optB88-vdW gives Nb5C6 [#193] a density of states within about 0.4 eV of the Fermi level of 0.327 states/eV per atom.
PET-OMat-S (machine-learned potential) gives FeCoNi2 [R3m] (at 6 GPa) a volume of 10.9 Å³/atom.
PBE+U gives Ag2CrI6O18 [#148] a magnetic moment of 0.07 μB/atom.
PET-OMat-S (machine-learned potential) predicts that CuCdS2 [#115] has an elastic constant C44 of 19.27 GPa, a Poisson's ratio (Hill average) of 0.399, a longitudinal speed of sound in a polycrystal of 4.242 km/s, a transverse speed of sound in a polycrystal of 1.739 km/s and an elastic Debye temperature of 210.5 K.
DFT-PBE predicts that Y2Co11Ni6 [#166] has a largest spin moment on one atom of 1.650 μB.
DFT-PBEsol predicts that MnVP2 [#31] (uniaxial [100] strain of -1%) has a longest distance from V to its first shell of neighbours of 2.382 Å and a mean transverse strain of 0.239 %.
When LiCl (Fm-3m) is measured, the band gap is 9.5 eV (rock-salt, approximate). SCAN gives rock-salt lithium chloride a theoretical band gap of 7.27 eV.
DFT-PBEsol gives W3Mo4 [#160] (uniaxial [0001] strain of +1.5%) a density of states within about 0.2 eV of the Fermi level of 0.528 states/eV per atom, an energy relative to the unstrained cell of 3.190 meV/atom and a uniaxial stress, positive in tension of 4.553 GPa.
DFT-PBE gives ordered Ta0.5Nb0.5Si0.5Ge0.5 [#25] a theoretical band gap of 0.00 eV.
Experimentally, unstrained WP2 (Cmc21) has a band gap of 0 eV (a metal, no gap). DFT-PBE predicts that WP2 [C2/m] (-1.5% biaxial strain in the (001) plane, other dimensions held) has a theoretical band gap of 0.00 eV.
In the lab, SiC (F-43m) shows an electron mass of 0.32 m_e (3C, conductivity). DFT (LDA) predicts that 3C-silicon carbide [#216] has an electron effective mass of 0.29 m_e.
DFT (LDA) gives NbWO4 [#119] a formation energy of -2.60 eV/atom.
DFT-PBEsol gives KNa2Cl3 [#71] (uniaxial [100] strain of +1%) an energy relative to the unstrained cell of 0.088 meV/atom and a uniaxial stress, positive in tension of 0.291 GPa.
DFT-PBE gives ordered Zr0.5Ti0.5Si2 [#22] ((001) in-plane biaxial strain of +1.6%) a longest distance from Si to its first shell of neighbours of 3.347 Å and a strain normal to the (001) plane of -0.551 %.
DFT-PBE predicts that HfMo5N6 [#187] has a density of states within about 0.4 eV of the Fermi level of 0.653 states/eV per atom.
DFT-PBE gives ordered PbGe0.5Sn0.5 [#156] a density of 6.844 g/cm³, a mean distance to the nearest neighbour of 2.792 Å, a lattice constant a of 4.673 Å, a lattice constant c of 7.773 Å and a mean distance from the Pb site to its 4 nearest neighbours of 2.926 Å.
In experiments on GeO2 (P42/mnm) at ambient pressure, the volume is 9.20 Å³/atom (diffraction). PBE+D3 predicts that rutile germanium dioxide [#136] (10 GPa) has a volume of 9.3 Å³/atom.
DFT-PBEsol gives NiPd [#187] a formation energy of 0.10 eV/atom.
CHGNet 0.3.0 (machine-learned potential) predicts that MnFe3Ni4 [#10] (biaxially strained by +1.5% in the (001) plane, cell otherwise fixed) has an energy relative to the unstrained cell of 3.457 meV/atom and a mean in-plane stress, positive in tension of 3.277 GPa.
As measured, CsCl (halite type, Fm-3m) at ambient pressure has a density of 3.23 g/cm³ (high-temperature phase). As measured, CsCl (β, NaCl type, Fm-3m) at ambient pressure has a = 6.94 Å. DFT-PBEsol predicts that rock-salt cesium chloride [#225] (3 GPa) has a lattice constant a of 6.587 Å, a density of 3.914 g/cm³, a mean distance to the nearest neighbour of 3.293 Å, a shortest distance from Cl to its first shell of neighbours of 3.293 Å, a longest distance from Cl to its first shell of neighbours of 3.293 Å and a change in volume of -13.04 %.
Experiment gives unstrained Re3B (Cmcm) a volume of 12.21 Å³/atom (diffraction). CHGNet 0.3.0 (machine-learned potential) gives Re3B [#63] ((001) in-plane biaxial strain of -1.5%) a volume of 12.6 Å³/atom.
DFT-PBEsol predicts that ordered HfGe0.5Si0.5O4 [#119] has an electron effective mass of 0.55 m_e.
DFT-PBE predicts that CoNbMo2O10 [#99] has a largest spin moment on one atom of 2.699 μB and a hole mass (harmonic mean over directions) of 1.688 m_e.
Measurements on unstrained ZrTiO4 (alloy, Pbcn) find a band gap of 3.65 eV (diffuse reflectance at room temperature). DFT-PBE gives ZrTiO4 [Pmma] (-4.5% biaxial strain in the (001) plane) a theoretical band gap of 2.47 eV.
In the lab, YScO3 (amorphous) shows a static permittivity of 17 (film). DFT-PBEsol gives YScO3 (yttrium scandate) [#156] (at the lattice parameters of InScO3) a static dielectric constant of 19.5.
Measurements on TiSi2 (Fddd) find a = 4.8, b = 8.268, c = 8.552 Å (diffraction, on the paper's own axes). Measurements on unstrained TiSi2 (Fddd) find a density of 4 g/cm³ (300 K). DFT (LDA) gives C54 titanium disilicide [#70] (uniaxial [100] strain of -2.4%) a lattice constant a of 4.621 Å, a lattice constant b of 8.157 Å, a lattice constant c of 8.485 Å, a density of 4.321 g/cm³, a mean distance to the nearest neighbour of 2.503 Å and a shortest distance from Si to its first shell of neighbours of 2.497 Å.
DFT-PBEsol predicts that Ta3VC4 [#12] (ordered R-3m structure) has a density of states within about 0.4 eV of the Fermi level of 0.384 states/eV per atom and an energy relative to the P21/m order of -1.920 meV/atom.
PBE+D3(BJ) predicts that ordered MoSe1.5Te0.5 [#156] (biaxially strained by +1% in the (0001) plane, cell otherwise fixed) has a lowest optical phonon at the zone centre (negative if imaginary) of 29.21 cm⁻¹.
DFT-PBE predicts that WVGe2 [#25] has a density of 10.33 g/cm³, a mean distance to the nearest neighbour of 2.593 Å, a lattice constant a of 3.046 Å, a lattice constant b of 3.877 Å, a lattice constant c of 5.174 Å and a mean distance from the Ge site to its 6 nearest neighbours of 2.606 Å.
revPBE gives Sr2TiPbO6 [Fm-3m] a theoretical band gap of 1.64 eV.
In experiments on ZrSiO4 (I41/amd), the band gap is 7.1 eV (estimate from synchrotron-excited luminescence spectra). B3LYP gives ZrSiO4 (zirconium silicate) [#65] a theoretical band gap of 3.47 eV.
DFT-PBEsol gives LaPd2 [#191] ((0001) in-plane biaxial strain of -2%) a lattice constant a of 4.394 Å, a lattice constant c of 3.851 Å, a density of 9.071 g/cm³, a mean distance to the nearest neighbour of 2.753 Å, a shortest distance from La to its first shell of neighbours of 3.185 Å and a longest distance from La to its first shell of neighbours of 3.185 Å.